Calculated properties

Within DFT (r2SCAN), LaPd3Al2 [P6/mmm, hexagonal] is found to have a total magnetic moment per atom of 0.00 μB/atom.
Within DFT (r2SCAN), the ZnAlAsTe(130) surface [Pmn2_1, orthorhombic] is found to have a surface energy σ of 0.46 J/m².
Lu17Al15O48 [P-1, triclinic] was studied in DFT (r2SCAN), where its bulk elastic modulus equals 215 GPa.
Within DFT (r2SCAN), ordered CaTe0.2S0.8 [R-3m, rhombohedral] (elements: metals) (remark: another defect is cheaper) is found to have a formation energy of the most stable exchange antisite pair of 9.56 eV.
Y11MnGa20O48 [C2, monoclinic] was studied in r2SCANh, where its formation enthalpy equals -2.77 eV atom⁻¹.
Li2GdAlNb20O32 [P1, triclinic] was studied in DFT (r2SCAN), where its bulk elastic modulus equals 106 GPa.
Within r2SCANh, GdHf16Ta(CN2)9N18 [P3m1, trigonal] (remark: the magnetic order is undecided) is found to have a maximum on-site magnetic moment of 6.86 μ_B and a magnetisation μ0M of 0.11 T.
In the lab, KI (rocksalt, Fm-3m) shows a band gap of 6.0 eV. Within hybrid DFT (HSE06), potassium iodide [Pm-3m, cubic] is found to have a calculated direct band gap of 4.82 eV.
YBi6SbS12 [P2_1/m, monoclinic] was studied in r2SCAN+rVV10, where its rigidity modulus equals 22 GPa and its Young's modulus equals 55 GPa.
ScCo2Al [Fm-3m, cubic] was studied in DFT (r2SCAN) (remark: the magnetic order is undecided), where its maximum on-site magnetic moment equals 0.64 μ_B, its magnetisation μ0M equals 0.00 T, its Fermi-level spin polarization magnitude equals 0.00 % and its ferromagnetic stabilization energy relative to the lowest competing magnetic order equals -1 meV per magnetic atom.
Within DFT (r2SCAN), Tl3InTiGeO10 [P2_1/m, monoclinic] (remark: no self-trapped carrier was found) is found to have a self-trapping energy EST for electrons of 0.00 eV.
Within DFT (r2SCAN), the (0001) surface of Ti3Pt2C2 [P-3m1] is found to have a workfunction of 4.40 eV.
Within DFT (r2SCAN), Tm4Ir3Pt9 [Pm-3m] is found to have a bulk elastic modulus of 209 GPa.
Within the study of doping limits (r2SCAN, against HSE06's band edges), K2Mg2AsP [P4mm, tetragonal] is found to have a p-type dopability limit above the valence band edge of -0.37 eV, an n-type doping limit below the conduction band minimum of -0.16 eV and a larger of the doping-limit offsets EC − E_lim(n) and E_lim(p) − EV of -0.16 eV.
In experiments on BaTe (Fm-3m), the volume is 42.62 Å³/atom (diffraction). Within r2SCAN+rVV10, barium monotelluride [R-3m, rhombohedral] is found to have an average volume per atom of 43.1 Å³/atom.
Hf3PbB [Pm-3m, cubic] was studied in DFT (r2SCAN), where its theoretical density equals 12.86 g/cm^3, its formation energy ΔEcp relative to the most competing phases equals 134 meV atom⁻¹, its cohesive energy Ec equals 5.94 eV atom⁻¹ and its D(EF) equals 0.52 per eV per atom.